Relaxed structures from a DFT study of W on C's site in Si2CN4 (Aea2)

They can include metastable forms and reference structures, such as a clean host or a free molecule. Learned potentials proposed many of the starting structures, and made any amorphous part.

A periodic cell (C11N48Si24W, charge -3, atomic moments summing to 0.8 μB), relaxed in r2SCAN with forces of up to 0.31 eV/Å left:
84
Lattice="10.9346 0 0 5.4673 -6.963 -7.2743 5.4673 6.963 -7.2743" pbc="T T T"
C 16.442 -0.022 -14.424
W 11.341 0.035 -12.707
C 13.29 -0.147 -12.117
N 13.258 1.184 -11.969
N 19.147 -1.356 -11.857
C 19.02 -0.156 -11.884
N 18.829 1.039 -11.854
N 14.267 -0.975 -11.85
C 10.963 0.032 -10.462
Si 10.433 -2.724 -9.803
N 10.77 -1.128 -9.834
Si 11.441 2.742 -9.809
Si 7.687 -4.187 -9.656
Si 13.158 -4.062 -9.739
Si 15.914 -2.831 -9.685
N 11.053 1.147 -9.743
Si 16.897 2.817 -9.658
Si 8.723 4.068 -9.716
Si 14.193 4.156 -9.685
N 16.365 -1.212 -9.401
C 16.395 -0.006 -9.442
N 16.444 1.201 -9.391
N 11.651 -3.716 -8.973
N 8.921 -3.173 -8.98
N 12.95 3.186 -8.974
N 10.232 3.731 -8.972
N 17.097 -3.829 -8.915
N 14.383 -3.148 -8.945
N 7.503 3.126 -8.945
N 15.725 3.855 -8.898
Si 11.492 -4.152 -7.324
Si 8.795 -2.799 -7.308
Si 14.175 -2.815 -7.27
Si 7.713 2.812 -7.261
Si 13.078 2.772 -7.32
Si 10.4 4.124 -7.312
Si 5.984 -4.083 -7.185
Si 15.885 4.11 -7.159
N 11.076 -5.783 -7.13
C 13.476 -0.065 -7.09
C 8.404 0.046 -7.065
N 13.408 1.134 -7.065
N 10.894 5.739 -7.148
N 13.529 -1.269 -7.034
N 8.542 -1.148 -7.039
N 8.28 1.243 -7.009
N 5.483 -5.532 -6.58
N 15.727 -2.926 -6.558
N 6.156 2.976 -6.558
N 13.017 -3.891 -6.533
N 7.545 -3.657 -6.538
N 10.291 -3.211 -6.524
N 11.588 3.148 -6.52
N 14.32 3.655 -6.538
N 8.876 3.872 -6.538
N 5.323 5.539 -6.385
Si 13.134 -4.267 -4.851
Si 7.654 -4.144 -4.876
Si 4.895 -2.733 -4.854
Si 6.067 2.771 -4.854
Si 14.181 3.997 -4.863
Si 10.422 -2.884 -4.84
Si 11.433 2.774 -4.843
Si 8.787 4.333 -4.848
N 10.837 -1.258 -4.574
C 10.922 -0.056 -4.629
N 11.003 1.146 -4.623
N 4.924 -1.063 -4.487
C 5.464 0.018 -4.526
N 6.002 1.099 -4.504
N 11.633 -3.846 -4.079
N 6.21 -3.523 -4.117
N 3.419 -3.295 -4.113
N 8.925 -3.214 -4.076
N 12.959 3.04 -4.083
N 7.53 3.332 -4.124
N 4.722 3.535 -4.117
N 10.264 3.762 -4.081
C 8.222 0.052 -2.252
N 8.086 1.252 -2.252
N 2.819 -1.263 -2.219
N 8.347 -1.151 -2.221
C 2.714 -0.061 -2.176
N 2.61 1.14 -2.088

A periodic cell (C11N48Si24W, charge -3, atomic moments summing to 0.7 μB), relaxed in r2SCAN with forces of up to 0.29 eV/Å left:
84
Lattice="10.9346 0 0 5.4673 -6.963 -7.2743 5.4673 6.963 -7.2743" pbc="T T T"
C 16.434 -0.025 -14.302
W 10.965 -0.019 -13.19
C 12.88 -0.062 -12.174
C 19.982 0.023 -12.171
N 13.407 -1.256 -11.931
N 19.344 -1.122 -11.897
N 13.524 1.08 -11.899
N 19.447 1.212 -11.925
Si 13.17 -4.25 -9.702
Si 7.677 -4.061 -9.713
Si 10.465 -2.84 -9.717
Si 15.834 -2.783 -9.733
Si 17.028 2.741 -9.73
Si 11.464 2.789 -9.716
Si 14.25 4.017 -9.711
Si 8.761 4.207 -9.699
C 10.964 -0.025 -9.458
C 16.43 -0.021 -9.471
N 10.852 -1.225 -9.386
N 15.954 -1.126 -9.429
N 16.904 1.086 -9.416
N 11.076 1.176 -9.376
N 17.139 -3.598 -8.957
N 15.724 3.559 -8.958
N 11.662 -3.836 -8.949
N 14.385 -3.289 -8.945
N 8.954 -3.186 -8.945
N 12.976 3.135 -8.946
N 7.544 3.245 -8.945
N 10.269 3.787 -8.949
Si 11.522 -4.178 -7.261
Si 6.019 -4.001 -7.275
Si 14.199 -2.858 -7.285
Si 8.802 -2.817 -7.265
Si 7.728 2.816 -7.285
Si 13.128 2.771 -7.264
Si 15.907 3.963 -7.275
Si 10.408 4.131 -7.262
N 13.62 -1.27 -7.144
C 13.554 -0.068 -7.114
C 8.373 0.024 -7.113
N 8.292 1.224 -7.138
N 11.075 -5.788 -7.016
N 5.558 -5.548 -6.994
N 8.475 -1.174 -7.029
N 13.464 1.13 -7.025
N 5.428 5.512 -6.994
N 10.858 5.739 -7.014
N 13.038 -3.862 -6.524
N 7.55 -3.7 -6.52
N 10.319 -3.184 -6.521
N 15.743 -2.971 -6.531
N 6.185 2.937 -6.533
N 11.61 3.135 -6.522
N 14.377 3.658 -6.521
N 8.892 3.817 -6.525
Si 7.693 -4.283 -4.873
Si 14.234 4.241 -4.874
Si 13.302 -4.295 -4.844
Si 10.465 -2.889 -4.828
Si 4.96 -2.799 -4.825
Si 6.034 2.757 -4.828
Si 11.462 2.845 -4.829
Si 8.624 4.253 -4.847
N 10.811 -1.224 -4.556
C 10.963 -0.021 -4.579
N 11.115 1.182 -4.551
C 5.501 -0.024 -4.489
N 5.542 1.178 -4.455
N 5.459 -1.225 -4.44
N 11.708 -3.871 -4.127
N 6.158 -3.817 -4.111
N 8.93 -3.267 -4.115
N 3.419 -3.067 -4.103
N 7.573 3.028 -4.104
N 12.995 3.228 -4.115
N 4.833 3.767 -4.112
N 10.219 3.829 -4.129
N 8.5 -1.29 -2.171
C 8.255 -0.11 -2.167
C 2.739 0.065 -2.167
N 2.483 1.242 -2.191
N 3.008 -1.112 -2.101
N 7.994 1.069 -2.119

A periodic cell (C11N48Si24W, charge +1, atomic moments summing to 0.8 μB), relaxed in r2SCAN with forces of up to 0.37 eV/Å left:
84
Lattice="10.9346 0 0 5.4673 -6.963 -7.2743 5.4673 6.963 -7.2743" pbc="T T T"
C 16.346 0.047 -14.307
N 19.587 -1.006 -12.583
C 19.176 0.086 -12.13
N 13.794 -1.145 -11.85
C 13.693 0.057 -11.816
N 18.854 1.187 -11.822
N 13.604 1.262 -11.71
Si 7.693 -4.082 -9.725
Si 13.105 -4.13 -9.695
Si 15.864 -2.857 -9.681
Si 10.396 -2.762 -9.699
Si 16.98 2.735 -9.733
Si 11.44 2.882 -9.69
Si 8.696 4.188 -9.68
N 16.781 1.078 -9.571
Si 14.249 4.154 -9.617
N 10.663 -1.113 -9.477
C 16.446 -0.074 -9.482
C 10.903 0.07 -9.458
N 11.126 1.251 -9.388
N 16.132 -1.228 -9.347
N 17.114 -3.791 -8.947
N 11.621 -3.718 -8.933
N 14.372 -3.289 -8.922
N 8.902 -3.157 -8.93
N 7.52 3.161 -8.935
N 12.941 3.289 -8.939
N 15.7 3.544 -8.949
N 10.223 3.85 -8.943
Si 5.974 -4.149 -7.261
Si 11.436 -4.095 -7.257
Si 8.699 -2.838 -7.25
Si 14.198 -2.828 -7.271
Si 7.755 2.724 -7.274
Si 13.11 2.805 -7.297
Si 15.99 3.81 -7.288
Si 10.379 4.189 -7.265
N 5.743 5.392 -7.16
N 5.351 -5.729 -7.068
N 13.723 -1.226 -7.072
C 8.291 -0.044 -7.064
C 13.585 -0.03 -7.125
N 8.37 1.159 -7.125
N 13.43 1.164 -7.136
W 15.443 6.632 -7.089
N 11.064 -5.725 -7.039
N 10.718 5.817 -6.967
N 8.225 -1.244 -6.947
N 14.429 3.645 -6.553
N 7.513 -3.856 -6.499
N 12.983 -3.814 -6.521
N 10.231 -3.123 -6.49
N 15.723 -3.102 -6.519
N 6.198 2.816 -6.5
N 11.631 3.244 -6.526
N 8.872 3.801 -6.508
Si 14.267 4.192 -4.942
Si 7.675 -4.107 -4.796
Si 13.102 -4.074 -4.84
Si 4.926 -2.792 -4.841
Si 10.385 -2.715 -4.82
Si 6.003 2.751 -4.793
Si 11.491 2.922 -4.847
Si 8.711 4.188 -4.841
N 10.768 -1.089 -4.575
C 11.02 0.092 -4.593
N 5.274 -1.172 -4.527
N 11.283 1.269 -4.548
C 5.429 0.016 -4.444
N 5.583 1.204 -4.275
N 6.135 -3.767 -4.094
N 11.6 -3.729 -4.1
N 3.409 -3.171 -4.087
N 8.847 -3.012 -4.055
N 7.517 3.18 -4.085
N 12.98 3.435 -4.094
N 4.807 3.85 -4.123
N 10.23 3.818 -4.095
N 2.64 1.247 -2.381
C 2.726 0.046 -2.294
N 2.823 -1.154 -2.184
N 7.886 1.108 -2.244
C 8.261 0.002 -2.022
N 8.723 -1.106 -1.646

A periodic cell (C11N48Si24W, charge +1, atomic moments summing to 0.7 μB), relaxed in r2SCAN with forces of up to 0.33 eV/Å left:
84
Lattice="10.9346 0 0 5.4673 -6.963 -7.2743 5.4673 6.963 -7.2743" pbc="T T T"
C 16.451 -0.057 -14.276
N 19.303 1.122 -12.469
C 19.457 -0.128 -12.257
N 13.408 1.098 -12.004
C 13.594 -0.093 -11.942
N 13.763 -1.287 -11.829
N 19.303 -1.231 -11.738
Si 14.206 4.087 -9.775
Si 10.471 -2.844 -9.67
Si 15.898 -2.8 -9.719
Si 11.472 2.814 -9.717
Si 16.939 2.812 -9.694
Si 8.736 4.135 -9.693
Si 7.701 -4.151 -9.634
Si 13.21 -4.207 -9.63
N 16.193 -1.158 -9.516
C 11.037 -0.038 -9.468
C 16.358 0.031 -9.464
N 11.162 1.163 -9.499
N 10.921 -1.238 -9.386
N 16.505 1.223 -9.356
N 11.661 -3.905 -8.953
N 7.512 3.173 -8.952
N 15.711 3.831 -8.981
N 17.128 -3.698 -8.919
N 8.942 -3.164 -8.934
N 14.398 -3.178 -8.934
N 12.97 3.24 -8.943
N 10.243 3.746 -8.94
Si 11.523 -4.205 -7.267
Si 8.815 -2.763 -7.264
Si 14.204 -2.708 -7.279
Si 13.138 2.835 -7.273
Si 7.628 2.852 -7.271
Si 10.402 4.085 -7.258
Si 15.792 4.249 -7.293
N 15.555 5.948 -7.334
Si 6.012 -3.895 -7.228
N 13.549 -1.186 -7.051
C 13.567 0.02 -7.107
N 13.553 1.217 -7.115
W 14.866 -6.357 -7.018
N 8.56 -1.113 -6.991
C 8.2 0.042 -7.016
N 7.838 1.194 -6.985
N 10.751 5.726 -7.005
N 11.265 -5.844 -6.94
N 5.408 -5.441 -6.829
N 13.069 -3.811 -6.57
N 7.553 -3.677 -6.518
N 10.315 -3.231 -6.535
N 15.759 -2.84 -6.519
N 11.627 3.13 -6.504
N 6.166 3.395 -6.503
N 8.901 3.72 -6.504
N 14.356 3.728 -6.464
Si 7.677 -4.2 -4.888
Si 13.223 -4.196 -4.898
Si 10.476 -2.92 -4.857
Si 6.012 2.838 -4.864
Si 4.963 -2.724 -4.801
N 5.546 1.217 -4.786
Si 11.49 2.738 -4.828
Si 8.744 4.064 -4.826
Si 14.217 4.071 -4.793
C 10.984 -0.101 -4.591
C 5.402 0.041 -4.578
N 11.116 1.1 -4.589
N 10.842 -1.3 -4.527
N 5.245 -1.13 -4.314
N 11.696 -3.926 -4.127
N 6.188 -3.75 -4.115
N 8.963 -3.334 -4.124
N 3.459 -3.238 -4.09
N 7.565 3.013 -4.059
N 12.999 3.109 -4.054
N 10.268 3.719 -4.092
N 4.819 3.781 -4.064
N 8.255 -1.187 -2.555
N 2.886 -1.203 -2.172
C 8.248 -0.061 -2.184
C 2.723 -0.008 -2.132
N 2.562 1.185 -2.033
N 8.3 1.101 -1.68

A periodic cell (C11N48Si24W, charge +1, atomic moments summing to 0.8 μB), relaxed in r2SCAN with forces of up to 0.43 eV/Å left:
84
Lattice="10.9346 0 0 5.4673 -6.963 -7.2743 5.4673 6.963 -7.2743" pbc="T T T"
C 16.47 -0.032 -14.322
W 11.211 0.285 -13.142
N 13 0.985 -12.186
C 13.654 -0.077 -12.001
N 19.283 -1.239 -11.764
N 14.125 -1.149 -11.84
C 19.129 -0.041 -11.832
N 18.995 1.16 -11.83
Si 7.711 -4.129 -9.703
Si 13.21 -4.146 -9.722
Si 10.475 -2.861 -9.736
Si 15.904 -2.763 -9.749
Si 11.469 2.819 -9.719
Si 16.944 2.869 -9.692
Si 14.209 4.128 -9.724
Si 8.746 4.168 -9.714
N 10.914 -1.227 -9.563
N 16.182 -1.109 -9.598
C 10.994 -0.024 -9.537
C 16.351 0.079 -9.511
N 11.092 1.18 -9.511
N 16.486 1.272 -9.383
N 11.686 -3.824 -8.969
N 17.17 -3.611 -8.978
N 8.963 -3.178 -8.98
N 14.408 -3.156 -8.967
N 7.537 3.193 -8.966
N 12.994 3.158 -8.974
N 10.266 3.787 -8.97
N 15.745 3.892 -8.95
Si 11.519 -4.182 -7.293
Si 5.989 -3.921 -7.325
Si 8.804 -2.799 -7.312
Si 14.18 -2.772 -7.297
Si 7.709 2.81 -7.303
Si 13.167 2.808 -7.294
Si 10.453 4.127 -7.292
Si 15.903 4.145 -7.243
N 5.393 -5.513 -7.113
N 8.441 -1.178 -7.051
N 13.599 -1.204 -7.068
C 8.312 0.02 -7.077
C 13.619 0.003 -7.076
N 11.102 -5.794 -7.008
N 8.198 1.219 -7.044
N 13.624 1.208 -7.029
N 10.893 5.73 -7.012
N 7.534 -3.719 -6.563
N 6.178 3.092 -6.567
N 8.91 3.825 -6.554
N 5.39 5.688 -6.608
N 13.04 -3.839 -6.541
N 10.296 -3.205 -6.548
N 15.736 -2.94 -6.549
N 11.639 3.113 -6.548
N 14.359 3.808 -6.545
Si 13.164 -4.17 -4.854
Si 7.63 -4.137 -4.914
Si 10.413 -2.881 -4.867
Si 11.525 2.734 -4.869
Si 6.062 2.807 -4.877
Si 8.836 4.087 -4.876
Si 14.224 4.113 -4.856
Si 4.922 -2.741 -4.845
C 10.895 -0.068 -4.609
N 11.162 1.108 -4.617
N 10.609 -1.239 -4.544
C 5.557 0.007 -4.511
N 5.837 1.175 -4.537
N 5.294 -1.166 -4.404
N 6.128 -3.806 -4.151
N 11.653 -3.794 -4.107
N 8.924 -3.387 -4.099
N 3.429 -3.176 -4.114
N 13.036 3.102 -4.123
N 7.553 3.264 -4.115
N 4.817 3.737 -4.131
N 10.314 3.72 -4.122
N 8.266 -1.219 -2.367
C 8.222 -0.012 -2.331
N 8.162 1.192 -2.264
N 2.897 -1.171 -2.179
C 2.711 0.02 -2.15
N 2.515 1.208 -2.05

A periodic cell (C11N48Si24W), relaxed in r2SCAN:
84
Lattice="10.9346 0 0 5.4673 -6.963 -7.2743 5.4673 6.963 -7.2743" pbc="T T T"
C 16.424 -0.019 -14.276
N 13.121 0.953 -12.603
C 13.551 -0.132 -12.124
N 13.91 -1.208 -11.78
C 19.11 -0.023 -11.822
N 18.995 1.179 -11.839
N 19.205 -1.229 -11.731
Si 13.169 -4.182 -9.681
Si 10.427 -2.86 -9.698
Si 15.84 -2.72 -9.737
Si 11.426 2.807 -9.678
Si 16.95 2.896 -9.675
Si 14.169 4.081 -9.723
Si 8.719 4.319 -9.691
Si 7.635 -4.202 -9.623
N 16.003 -1.048 -9.606
C 16.338 0.104 -9.503
N 10.773 -1.223 -9.426
C 10.921 -0.027 -9.441
N 11.082 1.171 -9.402
N 16.643 1.261 -9.36
N 17.128 -3.506 -8.971
N 8.932 -3.271 -8.95
N 11.651 -3.817 -8.941
N 14.358 -3.161 -8.949
N 12.956 3.158 -8.932
N 7.503 3.315 -8.93
N 10.238 3.821 -8.94
N 15.691 3.833 -8.943
Si 11.493 -4.165 -7.265
Si 5.899 -3.902 -7.333
Si 8.755 -2.802 -7.306
Si 14.143 -2.741 -7.278
Si 7.661 2.841 -7.292
Si 10.41 4.136 -7.257
Si 15.927 4.193 -7.25
W 6.67 -6.705 -7.161
N 16.264 -5.489 -7.175
Si 13.167 2.864 -7.249
N 8.484 -1.151 -7.141
N 13.603 -1.145 -7.121
C 8.291 0.038 -7.143
C 13.615 0.059 -7.054
N 8.121 1.229 -7.102
N 11.162 -5.796 -6.989
N 5.722 5.716 -6.954
N 13.617 1.262 -6.941
N 10.732 5.762 -6.932
N 12.995 -3.777 -6.506
N 7.446 -3.631 -6.547
N 10.236 -3.234 -6.525
N 15.681 -2.918 -6.518
N 6.133 3.081 -6.524
N 11.633 3.164 -6.5
N 8.876 3.804 -6.513
N 14.365 3.889 -6.513
Si 7.576 -4.183 -4.946
Si 13.167 -4.142 -4.826
Si 10.368 -2.908 -4.848
Si 4.927 -2.773 -4.815
Si 11.492 2.737 -4.831
Si 5.994 2.78 -4.843
Si 8.762 4.052 -4.836
Si 14.193 4.132 -4.804
N 10.544 -1.247 -4.56
C 10.826 -0.073 -4.609
N 11.073 1.11 -4.612
C 5.523 -0.022 -4.486
N 5.617 1.18 -4.481
N 5.464 -1.224 -4.423
N 6.114 -3.865 -4.111
N 11.638 -3.782 -4.091
N 8.882 -3.452 -4.092
N 3.42 -3.14 -4.079
N 13.025 3.039 -4.072
N 7.52 3.152 -4.09
N 10.27 3.74 -4.104
N 4.802 3.789 -4.104
N 8.272 -1.247 -2.388
N 2.999 -0.97 -2.378
C 8.188 -0.046 -2.294
N 8.091 1.153 -2.175
C 2.336 -0.189 -1.605
N 2.127 1.159 -1.596

A periodic cell (C11N48Si24W, charge +2), relaxed in HSE06:
84
Lattice="10.9346 0 0 5.4673 -6.963 -7.2743 5.4673 6.963 -7.2743" pbc="T T T"
C 16.369 0.03 -14.307
N 19.769 -0.922 -12.578
C 19.293 0.163 -12.121
N 13.813 -1.146 -11.875
C 13.708 0.047 -11.817
N 18.894 1.22 -11.823
N 13.609 1.244 -11.7
Si 7.682 -4.102 -9.726
Si 13.088 -4.075 -9.695
Si 15.868 -2.87 -9.678
Si 10.377 -2.76 -9.679
Si 16.986 2.72 -9.73
Si 11.441 2.876 -9.679
Si 8.697 4.187 -9.666
N 16.779 1.063 -9.581
Si 14.268 4.138 -9.63
N 10.649 -1.106 -9.482
C 16.471 -0.091 -9.492
N 16.186 -1.247 -9.366
C 10.915 0.066 -9.442
N 11.167 1.236 -9.369
N 17.087 -3.857 -8.945
N 11.608 -3.714 -8.919
N 14.365 -3.272 -8.914
N 8.88 -3.172 -8.922
N 7.519 3.153 -8.928
N 12.94 3.341 -8.929
N 15.707 3.543 -8.938
N 10.221 3.836 -8.936
Si 5.914 -4.232 -7.269
Si 14.194 -2.809 -7.261
Si 7.755 2.695 -7.269
Si 13.111 2.82 -7.294
Si 15.989 3.797 -7.279
Si 10.378 4.179 -7.26
Si 11.421 -4.106 -7.245
Si 8.652 -2.88 -7.241
N 16.038 -5.819 -7.14
N 13.796 -1.185 -7.057
C 13.648 0.003 -7.12
N 8.302 1.107 -7.111
N 13.5 1.194 -7.147
N 5.679 5.433 -7.136
W 15.277 6.529 -7.119
N 11.121 -5.753 -7.047
C 8.239 -0.091 -7.042
N 10.729 5.809 -6.97
N 8.185 -1.286 -6.925
N 14.415 3.719 -6.558
N 7.462 -3.937 -6.512
N 12.958 -3.766 -6.508
N 10.188 -3.17 -6.482
N 15.701 -3.175 -6.506
N 6.198 2.838 -6.486
N 11.635 3.239 -6.523
N 8.875 3.771 -6.509
Si 14.281 4.192 -4.918
Si 7.663 -4.139 -4.798
Si 13.091 -4.016 -4.832
Si 4.934 -2.801 -4.838
Si 10.368 -2.717 -4.83
Si 6.006 2.742 -4.777
Si 11.486 2.911 -4.848
Si 8.719 4.183 -4.848
N 5.308 -1.177 -4.583
N 10.763 -1.09 -4.607
C 11.026 0.084 -4.613
N 11.296 1.252 -4.561
C 5.459 0.002 -4.469
N 5.618 1.182 -4.285
N 6.131 -3.786 -4.085
N 11.589 -3.72 -4.09
N 3.412 -3.152 -4.078
N 8.834 -3.022 -4.057
N 7.51 3.206 -4.081
N 12.973 3.456 -4.092
N 4.804 3.833 -4.106
N 10.223 3.796 -4.087
N 2.634 1.229 -2.397
C 2.728 0.037 -2.293
N 7.912 1.135 -2.278
N 2.824 -1.154 -2.164
C 8.343 0.074 -2.044
N 8.867 -1.02 -1.645

A periodic cell (C11N48Si24W, charge +1, net moment 1 μB), relaxed in HSE06 with forces of up to 0.27 eV/Å left:
84
Lattice="10.9346 0 0 5.4673 -6.963 -7.2743 5.4673 6.963 -7.2743" pbc="T T T"
C 16.45 -0.041 -14.33
N 13.493 1.201 -12.018
C 13.671 0.019 -11.941
C 19.116 -0.041 -11.85
N 19.027 1.154 -11.869
N 13.858 -1.163 -11.83
N 19.189 -1.239 -11.768
Si 7.617 -4.186 -9.656
Si 13.142 -4.177 -9.701
Si 10.403 -2.876 -9.687
Si 15.832 -2.816 -9.686
Si 11.477 2.751 -9.713
Si 16.942 2.774 -9.708
Si 8.782 4.056 -9.695
Si 14.181 4.085 -9.711
C 10.935 -0.074 -9.477
N 11.148 1.104 -9.534
N 16.747 1.118 -9.453
N 10.722 -1.251 -9.371
N 16.251 -1.224 -9.355
C 16.485 -0.048 -9.433
N 15.66 3.634 -8.963
N 11.62 -3.855 -8.948
N 17.026 -3.838 -8.909
N 8.893 -3.317 -8.926
N 14.333 -3.185 -8.933
N 12.964 3.143 -8.937
N 7.486 3.264 -8.929
N 10.249 3.674 -8.921
N 16.333 5.805 -7.56
Si 11.478 -4.19 -7.263
Si 8.778 -2.775 -7.282
Si 14.131 -2.75 -7.274
Si 13.171 2.828 -7.255
Si 7.673 2.868 -7.255
Si 10.439 4.103 -7.261
Si 15.878 4.16 -7.335
Si 5.963 -3.899 -7.163
N 8.498 -1.116 -7.18
N 13.573 -1.166 -7.097
C 13.605 0.032 -7.05
C 8.251 0.056 -7.12
N 10.864 5.73 -7.103
N 11.093 -5.811 -6.973
N 8.01 1.228 -7.026
N 13.623 1.228 -6.948
N 5.545 -5.51 -6.714
N 12.997 -3.813 -6.522
N 7.499 -3.598 -6.494
N 10.266 -3.199 -6.525
N 15.678 -2.909 -6.505
N 11.643 3.135 -6.491
N 6.169 3.267 -6.511
N 8.912 3.811 -6.51
N 14.366 3.855 -6.521
Si 13.158 -4.191 -4.856
Si 7.659 -4.118 -4.865
Si 6.002 2.856 -4.854
Si 10.421 -2.864 -4.846
Si 4.932 -2.738 -4.797
Si 11.456 2.774 -4.823
Si 14.185 4.133 -4.823
Si 8.739 4.17 -4.833
N 10.81 -1.227 -4.579
C 5.457 0.042 -4.551
C 10.918 -0.035 -4.59
N 5.614 1.224 -4.638
N 11.03 1.161 -4.497
N 5.288 -1.138 -4.398
N 6.154 -3.753 -4.096
N 11.64 -3.832 -4.105
N 3.422 -3.197 -4.09
N 8.905 -3.212 -4.105
N 12.996 3.074 -4.065
N 7.516 3.194 -4.094
N 4.771 3.786 -4.09
N 10.255 3.78 -4.083
N 3.138 -1.162 -2.226
N 8.336 -1.235 -2.215
C 8.198 -0.045 -2.237
N 8.104 1.156 -2.208
C 2.689 -0.085 -2.139
N 2.079 1 -1.954
W 11.247 0.448 -0.851

A periodic cell (C11N48Si24W), relaxed in HSE06 with forces of up to 0.29 eV/Å left:
84
Lattice="10.9346 0 0 5.4673 -6.963 -7.2743 5.4673 6.963 -7.2743" pbc="T T T"
C 16.373 0.021 -14.281
N 19.688 -0.945 -12.614
C 19.256 0.136 -12.137
N 13.815 -1.172 -11.851
C 13.692 0.022 -11.831
N 18.899 1.204 -11.805
N 13.587 1.221 -11.749
Si 13.152 -4.322 -9.685
Si 7.699 -4.083 -9.719
Si 15.857 -2.89 -9.672
Si 10.443 -2.808 -9.676
Si 16.966 2.721 -9.731
Si 11.443 2.858 -9.694
Si 8.702 4.183 -9.676
N 16.806 1.046 -9.613
Si 14.238 4.203 -9.617
C 16.473 -0.1 -9.511
N 16.166 -1.25 -9.378
N 10.769 -1.162 -9.42
C 10.938 0.028 -9.45
N 11.094 1.217 -9.436
N 15.675 3.503 -8.964
N 11.635 -3.813 -8.933
N 17.116 -3.823 -8.937
N 14.37 -3.314 -8.927
N 8.918 -3.168 -8.928
N 7.513 3.165 -8.943
N 12.937 3.275 -8.945
N 10.218 3.814 -8.936
Si 5.938 -4.201 -7.25
Si 11.454 -4.136 -7.253
Si 14.206 -2.839 -7.29
Si 7.729 2.739 -7.274
Si 13.116 2.798 -7.302
Si 15.972 3.897 -7.327
Si 10.379 4.167 -7.26
Si 8.699 -2.864 -7.246
N 5.588 5.485 -7.164
W 15.209 6.706 -7.171
N 13.755 -1.222 -7.103
C 8.259 -0.059 -7.059
C 13.58 -0.038 -7.143
N 8.262 1.139 -7.128
N 13.383 1.143 -7.148
N 16.153 -5.731 -6.967
N 8.264 -1.255 -6.954
N 10.702 5.804 -7
N 11.128 -5.765 -6.942
N 7.497 -3.881 -6.509
N 12.987 -3.796 -6.508
N 10.23 -3.169 -6.493
N 15.729 -3.097 -6.518
N 6.193 2.916 -6.512
N 11.638 3.24 -6.519
N 14.425 3.623 -6.54
N 8.879 3.772 -6.501
Si 14.293 4.184 -4.944
Si 7.676 -4.132 -4.803
Si 13.107 -4.045 -4.833
Si 4.943 -2.782 -4.84
Si 10.375 -2.734 -4.827
Si 6.011 2.77 -4.81
Si 11.5 2.907 -4.843
Si 8.702 4.143 -4.823
N 10.783 -1.101 -4.618
C 11.034 0.075 -4.611
N 11.314 1.243 -4.566
N 5.32 -1.177 -4.496
C 5.422 0.017 -4.49
N 5.491 1.212 -4.431
N 6.137 -3.784 -4.098
N 11.602 -3.731 -4.097
N 3.419 -3.155 -4.085
N 8.846 -3.042 -4.065
N 7.515 3.144 -4.072
N 12.986 3.453 -4.088
N 10.231 3.782 -4.087
N 4.818 3.855 -4.107
N 7.935 0.967 -2.367
N 2.645 1.238 -2.381
C 2.742 0.044 -2.29
N 2.848 -1.148 -2.179
N 8.819 -1.151 -1.586
C 8.588 0.188 -1.594

A periodic cell (C11N48Si24W, charge -1, net moment 1 μB), relaxed in HSE06 with forces of up to 0.34 eV/Å left:
84
Lattice="10.9346 0 0 5.4673 -6.963 -7.2743 5.4673 6.963 -7.2743" pbc="T T T"
C 16.455 -0.015 -14.353
W 11.463 0.093 -13.209
C 13.314 -0.183 -12.345
N 12.971 1.081 -12.029
N 19.271 -1.254 -11.862
N 14.184 -0.984 -11.862
C 19.108 -0.065 -11.876
N 18.941 1.125 -11.831
Si 7.721 -4.107 -9.703
Si 13.21 -4.12 -9.74
Si 10.473 -2.825 -9.736
Si 15.915 -2.758 -9.721
Si 11.457 2.854 -9.717
Si 16.939 2.859 -9.683
Si 14.205 4.123 -9.702
Si 8.734 4.17 -9.713
N 10.876 -1.175 -9.609
C 10.961 0.023 -9.555
C 16.375 0.057 -9.453
N 11.039 1.219 -9.48
N 16.209 -1.125 -9.413
N 16.545 1.244 -9.418
N 11.697 -3.769 -8.959
N 17.186 -3.626 -8.969
N 8.969 -3.156 -8.96
N 14.423 -3.19 -8.953
N 10.245 3.811 -8.954
N 7.524 3.214 -8.95
N 12.972 3.169 -8.948
N 15.725 3.829 -8.926
Si 11.512 -4.165 -7.292
Si 6.067 -4.039 -7.31
Si 14.224 -2.856 -7.28
Si 8.812 -2.78 -7.282
Si 7.723 2.839 -7.28
Si 13.104 2.752 -7.286
Si 10.425 4.149 -7.277
N 5.727 -5.658 -7.188
Si 15.877 4.067 -7.211
N 11.06 -5.78 -7.071
N 8.523 -1.131 -7.07
C 13.574 -0.08 -7.08
C 8.378 0.057 -7.096
N 13.415 1.106 -7.1
N 8.257 1.248 -7.077
N 10.926 5.752 -7.053
N 13.71 -1.268 -7.01
N 6.178 3.016 -6.554
N 5.267 5.575 -6.587
N 13.036 -3.875 -6.532
N 7.562 -3.658 -6.515
N 10.316 -3.178 -6.53
N 15.755 -3.094 -6.54
N 11.601 3.127 -6.526
N 14.348 3.641 -6.523
N 8.896 3.868 -6.541
Si 7.633 -4.185 -4.866
Si 4.927 -2.763 -4.862
Si 6.085 2.811 -4.852
Si 14.224 4.083 -4.874
Si 8.798 4.309 -4.865
Si 13.162 -4.194 -4.843
Si 10.415 -2.86 -4.842
Si 11.471 2.794 -4.837
N 10.688 -1.208 -4.563
N 5.142 -1.105 -4.6
C 5.516 0.032 -4.562
C 10.9 -0.026 -4.588
N 11.103 1.156 -4.567
N 5.887 1.169 -4.471
N 11.661 -3.78 -4.093
N 6.17 -3.66 -4.087
N 8.93 -3.32 -4.081
N 3.436 -3.207 -4.106
N 13.008 3.129 -4.114
N 7.559 3.32 -4.111
N 4.799 3.705 -4.112
N 10.288 3.802 -4.108
N 8.31 -1.201 -2.288
C 8.221 -0.001 -2.294
N 8.11 1.194 -2.28
N 2.89 -1.158 -2.228
C 2.746 0.034 -2.204
N 2.614 1.224 -2.142
